Calculated properties

We ran DFT (r2SCAN) on YNi6Sn2 [P6mm] and found that its formation energy is -0.26 eV/atom.
We ran DFT (r2SCAN) on Cs3Sc2Sb3 [C2/m] and found that its formation energy is -0.81 eV/atom.
We ran r2SCAN+rVV10 on Hf9Ge5Te7 [P3m1] and found that its formation energy is -0.83 eV/atom.
When TlZrF5 [P21/c] is calculated with DFT (r2SCAN), the formation energy is -3.49 eV/atom.
When ilmenite-type MnVO3 [P-1] is calculated with r2SCAN+U, the formation energy is -2.33 eV/atom.
When CaPt [Cmcm] (without spin polarization) is calculated with DFT-PBE, the formation energy is -0.86 eV/atom.
When tetragonal BiOBr is calculated with vdW-DF-cx, the formation energy is -1.21 eV/atom. Experiment gives it a formation enthalpy of -297 kJ/mol.
We ran DFT-PBE on TaOsBe2 [Fm-3m] and found that its formation energy is -0.10 eV/atom.
When MoSCl [P-1] is calculated with optB88-vdW, the formation energy is -1.03 eV/atom.
When CrNbF6 [I4/mmm] is calculated with DFT (r2SCAN), the formation energy is -3.04 eV/atom.
When Ir2TaGa [P63/mmc] is calculated with DFT-PBE, the formation energy is -0.50 eV/atom.
When RbPdAuCl4 [Imma] is calculated with DFT (r2SCAN), the formation energy is -0.97 eV/atom.
When BiTeCl [P63mc] is calculated with DFT-PBE, the formation energy is -0.63 eV/atom. When it is measured, the formation enthalpy is -165.2 kJ/mol (298 K, from decomposition vapour pressure data).
We ran DFT (r2SCAN) on NaCuFe2S4 [I-4] and found that its formation energy is -0.68 eV/atom.
When Cs3PbI5 [I4/mcm] (no spin) is calculated with DFT-PBE, the formation energy is -1.22 eV/atom.
When KMo3Te3 [P63/m] is calculated with DFT (r2SCAN), the formation energy is -0.59 eV/atom.
We ran DFT (r2SCAN) on Ce2Sb [I4/mmm] and found that its formation energy is -0.99 eV/atom.
We ran DFT-PBE on TiO2 [P-3m1] and found that its formation energy is -2.90 eV/atom. In the lab, TiO2 (phase not stated) shows a formation enthalpy of -944.7 kJ/mol (298 K).
When Sr2IrSi5 [Amm2] is calculated with DFT (r2SCAN), the formation energy is -0.55 eV/atom.
We ran HSE06+D3 on MnSbO4 [I41/a] and found that its formation energy is -1.67 eV/atom.
We ran DFT (r2SCAN) on K2NaSb [P63/mmc] and found that its formation energy is -0.59 eV/atom.
When BaSc2Se4 [Cmcm] is calculated with DFT (r2SCAN), the formation energy is -2.09 eV/atom.
We ran DFT-PBE on Sc4NiSi5 [Pmmn] and found that its formation energy is -0.78 eV/atom.
We ran DFT (r2SCAN) on HfCu4Ga3 [P4/mmm] and found that its formation energy is -0.13 eV/atom.